Calculated properties

| compound | symmetry | case | theory | result | lab value |
|---|---|---|---|---|---|
| trigonal SnIn2Rh2 | P-3m1, No. 164 | - | HISS | near-Fermi-level density of states (DOS, window half-width ≈ 0.2 eV) 0.305 states/eV per atom; G_Hill 60.49 GPa; E_VRH 159.5 GPa; elastic stiffness constant C11 223.9 GPa; elastic stiffness constant C12 112.4 GPa; elastic stiffness constant C13 101.5 GPa | - |
| tetragonal Co3NbSi2 | P4/mmm, No. 123 | keeping the NbCo3Ge2 lattice | GGA-PBEsol | near-Fermi-level density of states (DOS, window half-width ≈ 0.2 eV) 0.690 states/eV per atom; spin polarization near EF 0.99 %; largest on-site spin moment 0.402 μB; E_MCA (positive: easy axis, negative: easy plane) -0.005 meV atom⁻¹; magnetocrystalline anisotropy energy density (positive for an easy axis) -0.067 MJ/m³; atomic orbital magnetic moment (most magnetic element) 0.012 μB | - |
| orthorhombic CoFe7 | Pmmm, No. 47 | - | OFR2 | net magnetic moment μ 2.36 μ_B/atom | - |
| tetragonal InRuTaSc | P4mm, No. 99 | - | GGA-PBEsol | formation energy -0.33 eV atom⁻¹ | - |
| Cd5Hg3Se6Te2 | R3m | -0.75% uniaxial strain along [1-100] | r²SCAN | elastic strain energy 0.179 meV atom⁻¹; stress along the uniaxial loading direction (positive for tension) -0.272 GPa | - |
| tetragonal InCd2NaS4 | I-42m, No. 121 | - | r²SCAN | computed VBM–CBM gap 1.97 eV | - |
| cubic AuW3 | Pm-3n, No. 223 | ε_[111] = -0.8%, uniaxial | r²SCAN | average volume per atom 16.0 Å³/atom | - |
| rhombohedral AlBiCl6 | R-3, No. 148 | - | r²SCAN | G_Hill 20.47 GPa; E_VRH 50.30 GPa; elastic stiffness constant C11 53.93 GPa; elastic stiffness constant C12 9.51 GPa; elastic stiffness constant C13 23.06 GPa | - |
| rhombohedral AuSr2P | R3m, No. 160 | - | r2SCAN+D4 | average volume per atom 31.5 Å³/atom | - |
| monoclinic C28H22O2S4 | P21/c, No. 14 | external pressure of 1 GPa | r2SCAN+rVV10 | average volume per atom 9.8 Å³/atom | C28H22O2S4 (P21/c) at ambient pressure: volume = 10.96 Å³/atom (173 K, diffraction) |
| orthorhombic V2MnB4 | Immm, No. 71 | - | GGA-PBEsol | formation energy -0.66 eV atom⁻¹ | - |
| cubic PtTi3O | Pm-3m, No. 221 | - | MS-B86bl | average volume per atom 13.6 Å³/atom | - |
| orthorhombic lead(II) titanate (PbTiO3) | Amm2, No. 38 | - | HSE | computed minimum direct band gap 3.567 eV | - |
| trigonal Zn3Cd3SSe5 | P3m1, No. 156 | - | GGA-PBEsol | B0 58 GPa | - |
| orthorhombic In3B3PSb5 | Pmm2, No. 25 | - | PET-MAD-S 1.6 (machine-learned potential) | average volume per atom 21.7 Å³/atom | - |
| monoclinic Cu4AgNi3 | P2/m, No. 10 | - | GGA-PBEsol | D_calc 9.620 g cm⁻³; average nearest-neighbour interatomic distance 2.486 angstrom; a-axis length 5.160 angstrom; length of lattice vector b 2.572 angstrom; lattice parameter c 6.999 angstrom; cell angle beta (conventional cell) 90.28 ° | - |